Compound; Space group; System; experimental value; Method; Volume per atom [A^3/atom]
shandite-type Ni3Sn2S2; R-3m; -; volume 16.25 Å³/atom (diffraction); DFT (LDA); 15
LaMnFeGe2; I-4m2; +3% strain applied along the [110] axis; -; MACE-MPA-0 (machine-learned potential); 18
Sc5InN6; Cmmm; -; -; DFT-PBE; 12
1T'-tantalum(IV) telluride; C2/m; +1.6% equibiaxial strain in (001); unstrained TaTe2 (C2/m): volume 26.32 Å³/atom (diffraction); PBE+D3(BJ); 26
YScSi2O7; C2; -; -; DFT-PBEsol; 12
CrMnBi2; P-3m1; -; -; PET-OMat-S (machine-learned potential); 23
AlB2-type lutetium diboride; -; -; volume 11.26 Å³/atom (diffraction); DFT-PBEsol; 11
Ge3Si5C4; Pm; -1.6% equibiaxial strain in (100); -; PET-OMAD-S (machine-learned potential); 13
titanium orthosilicate (TiSiO4); C2; +1% equibiaxial strain in (100); -; rigid-ion Morse (force field); 19
VSbO3; Cc; -; -; PBE+U; 14
Ta5Cr3Al2C6; P3m1; -; -; PET-OMat-S (machine-learned potential); 12
Zr2N2O; P21/m; started as P-1; -; DFT-PBE; 13
TaWCO; P3m1; -; -; DFT-PBEsol; 12
TaTi4C5; R-3m; +1.5% equibiaxial strain in (0001); -; r2SCAN+rVV10; 11
Pb2AlNbO6; P4/mmm; -; -; PET-OMAD-S (machine-learned potential); 12
molybdenum(IV) sulfide (MoS2); P2_1/m; -; MoS2 (R3m): volume 17.68 Å³/atom (diffraction); r2SCAN+D3(BJ); 18
RuCo3Ni2; Pmmm; -; -; DFT-PBEsol; 11
Sn; Pm-3m; -; Sn (I41/amd): volume 27.05 Å³/atom (diffraction); MACE-MPA-0 (machine-learned potential); 29
Sn3SiO8; Immm; Immm-ordered; -; rigid-ion Morse (force field); 11
RuCoNiSi6; I4mm; -; -; DFT-PBE; 14
Nb2CAs MAX phase; -; -; -; DFT-r2SCAN; 14
In7AlSb7As; Pm; -; -; DFT-r2SCAN; 34
AgTiAl2; P-6m2; -; -; PET-OMat-S (machine-learned potential); 17
AgAlB4C4; P2/m; +0.5% strain applied along the [001] axis; -; PET-OMAD-S (machine-learned potential); 9
CoFe; C2/m; +4.5% strain applied along the [010] axis; unstrained CoFe (Pm-3m): volume 11.66 Å³/atom (diffraction); SevenNet-0 (machine-learned potential); 12
La2CrN2O2; P-6m2; under 3 GPa pressure; -; MS2; 14
alpha-quartz SiO2; P3221; -; volume 12.62 Å³/atom (diffraction); DFT-PBE; 13
MgZn5Se3Te3; P3m1; -; -; r2SCAN+rVV10; 26
Mg6ZnS7; R-3m; -1% uniaxial strain along [0001]; -; PET-OMat-S+D3(BJ) (machine-learned potential); 17
Bi7Sb; R3m; -2% uniaxial strain along [0001]; -; DFT-r2SCAN; 36
Y3Ni13B2; P6/mmm; -; -; DFT-PBE; 13
zinc telluride (ZnTe); -; -0.5% equibiaxial strain in (001); unstrained ZnTe (F-43m): volume 28.08 Å³/atom (diffraction); DFT-PBE; 29